First-principles data

Calculations on MnCoPt₂Ni₂ in P2/m with HSE06 hybrid DFT yield a theoretical energy gap of 0.0 eV.

With HSE06+D3(BJ), we obtain for VTiSe₃Te in Pm a theoretical energy gap of 0.0 eV.

Calculations on Ca₂Li₂STeF₂ in P4mm with HSE12s yield a theoretical energy gap of 2.7 eV.

With rev-vdW-DF2, we obtain for AsCl3 in R-3 (at 3 GPa) a theoretical energy gap of 3.0 eV.

Calculations on Ba2Pt3AgSn4 in P-4m2 with HSEsol+SOC yield a theoretical energy gap of 0.0 eV.

Calculations on Hf2Sn3S2Se8 in P3m1 (+1.5% biaxial strain in the (0001) plane) with HSE06+D3 yield a theoretical energy gap of 1.4 eV.

Calculations on W₂Ir₄CuNi in P4/nmm (biaxially strained by -1.5% in the (001) plane) with DFT (PBEsol) yield a theoretical energy gap of 0.0 eV.

With evGW@r2SCAN, we obtain for ordered Zn₀.₅Cd₀.₅Se₀.₅Te₀.₅ in P3m1 a theoretical energy gap of 2.1 eV.

With DD-RSH-CAM, we obtain for hexagonal tungsten(VI) oxide in P6/mmm (biaxially strained by +2% in the (11-20) plane) a theoretical energy gap of 1.8 eV. Measurements on WO3 (P6/mmm) find a band gap of 2.81 eV (nanostructure, UV-vis diffuse reflectance).

Calculations on NaCu₂SbS₄ in I-42m with HSE06 hybrid DFT yield a theoretical energy gap of 1.4 eV.

With PBEsol+SOC, we obtain for Ag₆ZnGa in P-6m2 (under 3 GPa) a theoretical energy gap of 0.0 eV.

With r2SCAN meta-GGA, we obtain for Cd5SSeTe3 in R3m a theoretical energy gap of 0.6 eV.

With BEEF-vdW, we obtain for V₂TiReS₈ in Pmm2 (57% unlike-species pairs, Pmm2 ordering) a theoretical energy gap of 0.0 eV.

Calculations on ordered In₀.₅Ga₁.₅Al₂NP₃ in Cm ([100], [010] shear strain component = +3.6%) with HSE06 hybrid DFT yield a theoretical energy gap of 0.0 eV.

With HSE06 hybrid DFT, we obtain for EuRh2 in Fd-3m (-3.6% biaxial strain in the (001) plane, other dimensions held) a theoretical energy gap of 0.0 eV.

Calculations on Y₂SiSe in R-3m with TM yield a theoretical energy gap of 0.0 eV.